First-principles data

[DFT-r2SCAN] CrB-type TaB, uniaxial strain ε = -0.75% along [001]: cell volume per atom = 11 Å³ per atom; vs lab value: unstrained TaB (Cmcm): volume 11.21 Å³/atom (diffraction)
[PBEsol+DMFT] Ti3AlCo4 [Im-3m]: largest paramagnetic-state d-shell local moment at long times = 0.388 μB, maximum equal-time d-shell moment = 1.608 μB, effective mass enhancement = 1.609
[HSE03] TaMoGe2Si2 [No. 38]: electronic density of states near the Fermi level (within about 0.2 eV) = 0.239 states/eV per atom
[PBEsol+DMFT] HfCo2Cu [No. 123]: computed bandgap = 0.0 eV
[DFT-r2SCAN] Ga2Al2B2Sb5P [No. 5]: average distance between P and its 4 nearest neighbours = 2.249 angstrom, average distance between Sb and its 4 nearest neighbours = 2.549 angstrom
[r2SCAN+rVV10] K2HgSnSe4 [I-42m]: computed lowest direct bandgap = 1.976 eV
[DFT-HSE06] Al2BP3 [No. 156]: computed lowest direct bandgap = 2.121 eV
[DFT-r2SCAN] IrAu3 [No. 139]: in-plane ρ0 × λ (⊥ c) = 10.93 10⁻¹⁶ Ω m², ρλ figure of merit for c-axis transport = 14.04 10⁻¹⁶ Ω m²
[DFT-r2SCAN] CoNiCu4 [No. 123]: electronic density of states near the Fermi level (within about 0.4 eV) = 0.683 states/eV per atom, spin polarization near the Fermi level = -21.33 %, maximum phonon frequency at Γ (simulation cell) = 275.2 cm^-1, largest local magnetic moment (spin contribution) = 1.929 μB
[DFT (LDA)] BaSrTlTaO6 [No. 216] (remark: doubtful: it includes the strain energy of another functional's geometry): Sr2TlTaO6–Ba2TlTaO6 mixing energy (Fm-3m endmembers as reference) = 2.135 meV per atom
[r2SCAN+rVV10] Ba2MnZn2As2O2 [No. 139]: magnetization M = 0.5 Bohr magnetons per atom
[vdW-DF-cx] CrTaF6 [No. 225]: magnetization M = 0.6 Bohr magnetons per atom